Calculated properties

DFT-r2SCAN run on intermetallic Ti6CuGa (space group P4/mmm) finished: largest atomic moment = 0.79 μB, magnetisation = 0.01 T, size of the spin polarisation at Fermi level = 2 %, lead of parallel spins over the best other order = -15 meV per magnetic atom
r2SCAN+U run on PbNiO(BO3) (space group Pnma) finished: largest atomic moment = 1.01 μB, magnetisation = 0.14 T, lead of parallel spins over the best other order = 3 meV per magnetic atom
r2SCAN+rVV10 run on Fe3GeTe2 (space group P6_3/mmc) finished: largest atomic moment = 2.77 μB, magnetisation = 0.69 T, size of the spin polarisation at Fermi level = 36 %, lead of parallel spins over the best other order = 6 meV per magnetic atom; vs experimental value: ordered moment 1.625 μB (for Fe, saturation moment per Fe at 0 K), saturation moment per atom 0.7391 μB (2 K, vibrating-sample magnetometry)
DFT-r2SCAN run on calcium chromium silicide CaCrSi (space group P4/nmm) finished: largest atomic moment = 3.16 μB, magnetisation = 0.00 T, size of the spin polarisation at Fermi level = 0.00 %, lead of parallel spins over the best other order = -119 meV per magnetic atom
DFT-r2SCAN run on cobalt boride Co7B (space group Im-3m) finished: largest atomic moment = 2.10 μB, magnetisation = 1.84 T, size of the spin polarisation at Fermi level = 59 %, lead of parallel spins over the best other order = 144 meV per magnetic atom
DFT-r2SCAN run on intermetallic V4MnFe2 (space group P4/mmm) finished: largest atomic moment = 2.54 μB, magnetisation = 0.14 T, size of the spin polarisation at Fermi level = 12 %
r2SCAN+U+rVV10 run on Cr4OF14 (space group C2/m) finished: largest atomic moment = 1.71 μB, magnetisation = 0.00 T, lead of parallel spins over the best other order = -11 meV per magnetic atom
DFT-r2SCAN run on MnCuSn (space group F-43m) finished: largest atomic moment = 4.07 μB, magnetisation = 0.87 T, size of the spin polarisation at Fermi level = 43 %, lead of parallel spins over the best other order = 103 meV per magnetic atom